{"compound": "SnSi₇C₄Ge₄", "space_group": "P3m1", "system": "at p = 10 GPa", "method": "GFN1-xTB (tight binding)", "remark": "doubtful: the cells may differ in a second way, such as a distortion that only some of them made, so their differences needn't come from the stated change", "density of electronic states g(E) within roughly 0.4 eV on either side of the Fermi level [states/eV per atom]": 0.265}
{"compound": "alpha-quartz SiO₂", "method": "LDA", "mean atomic volume [A^3/atom]": 12.3, "measured": "volume = 12.57 Å³/atom (diffraction)"}
{"compound": "CoPt2NiSi4", "space_group": "Pm", "method": "PBEsol", "formation energy per atom [eV/atom]": -0.70}
{"compound": "InAl2GaO6", "space_group": "Cm", "method": "SevenNet-0 (machine-learned potential)", "mean atomic volume [A^3/atom]": 11.3}